First-principles data

compound & space group & system & observed & theory & remark & result \\
\hline
GeBi2Te4 & R-3m, rhombohedral & under an applied pressure of 1.5 GPa & GeBi2Te4 (R-3m) at ambient pressure: highest zone-centre phonon 159.8 cm⁻¹ (single crystal, 4 K, Raman scattering) & rVV10 & without LO-TO splitting & highest-frequency Γ mode without LO–TO splitting 145 cm^-1 \\
GePtO4 & I4_1md, tetragonal & - & - & GGA-PBEsol & - & softest optical mode frequency at q = 0 (negative if unstable) -31.62 cm^-1 \\
Zr3Ga & Pmmn & on the lattice of Ti3Ga & - & r²SCAN & - & average DOS within approximately ±0.2 eV of the Fermi level 0.913 states/eV per atom \\
Zr3TiP2Te4 & Pm, monoclinic & lattice fixed to that of Zr3TiP2Se4 & - & vdW-DF2 & - & average DOS within approximately ±0.2 eV of the Fermi level 0.460 states/eV per atom \\
CuSi2P3 & Imm2 & - & - & PET-OMAD-S (machine-learned potential) & without LO-TO splitting & highest-frequency Γ mode without LO–TO splitting 515 cm^-1 \\
Cd3Zn2S3Se2 & R3m, rhombohedral & - & - & Stillinger-Weber (force field) & - & K_0 67 GPa \\
LiS & P-1, triclinic & - & - & MACE-MPA-0 (machine-learned potential) & - & volume per atom 18.2 Å^3/atom \\
SbAlB2P4 & Pm, monoclinic & lattice fixed to that of GaAlB2P4 & - & GAM & - & average DOS within approximately ±0.2 eV of the Fermi level 0.270 states/eV per atom \\
RbKP2F8 & C2, monoclinic & - & - & GGA-PBEsol & doubtful & harmonic mean of the directional hole effective masses 6.148 m_e \\
Sn2GeSi & C2 & - & - & r²SCAN & - & heat of formation 0.07 eV per atom \\
Cd2NH & R-3m & on the lattice of Ca2NH & - & r²SCAN & - & nearest-neighbor distance averaged over all atoms 2.451 Å; mean distance between the cadmium site and the 6 closest atoms 2.527 Å \\
LaYO3 & P-6m2, hexagonal & - & - & PET-OMat-S+D3(BJ) (machine-learned potential) & - & average κ_L at room temperature 10.16 W m⁻¹ K⁻¹; κ_ph(300 K) perpendicular to the c axis 8.187 W m⁻¹ K⁻¹; κ_L along the c axis at room temperature 14.11 W m⁻¹ K⁻¹; average κ_L at room temperature (isotopically pure) 10.16 W m⁻¹ K⁻¹ \\
Co2Zn2Ge & P-3m1, trigonal & -2.4% strain applied along the [11-20] axis & - & HISS & - & calculated energy gap 0.00 eV \\
A15 V3Ga & Pm-3n & on the lattice of V3Al & - & r²SCAN & doubtful & net magnetic moment μ 0.41 μ_B/atom \\
Cs2OsO2F4 & C2/m, monoclinic & -1.2% strain applied along the [001] axis & - & GGA-PBEsol & - & volume per atom 18.5 Å^3/atom \\
Nb2Ru6B & Fm-3m, cubic & - & - & GGA-PBEsol & - & volume per atom 13.5 Å^3/atom \\
V4CrNi & P4/mmm, tetragonal & - & - & HSEsol & - & K_0 244 GPa \\
AgSbTe & C2/m, monoclinic & - & - & WC & - & average DOS within approximately ±0.2 eV of the Fermi level 0.245 states/eV per atom \\
Pt2AgAu5 & I4/mmm, tetragonal & - & - & GGA-PBEsol & - & volume per atom 16.4 Å^3/atom \\
Ta3Mo & Fm-3m, cubic & - & - & rev-vdW-DF2 & - & volume per atom 17.3 Å^3/atom \\
Cu3Ir4Pb2 & P-3m1, trigonal & - & - & MACE-MPA-0 (machine-learned potential) & without LO-TO splitting & highest-frequency Γ mode without LO–TO splitting 179 cm^-1 \\
Cu2GaAlTe4 & I-4, tetragonal & - & - & MACE-MPA-0 (machine-learned potential) & - & heat of formation -0.34 eV per atom \\
thortveitite-type In2Si2O7 & - & - & volume 11.89 Å³/atom (300 K, diffraction) & PET-MAD-S 1.6 (machine-learned potential) & - & volume per atom 12.0 Å^3/atom \\
ε-Mn4N & - & under an applied pressure of 6 GPa & Mn4N (Pm-3m) at ambient pressure: saturation moment per atom 0.24 μB (0 K, magnetization) & HSE & - & net magnetic moment μ 3.06 μ_B/atom \\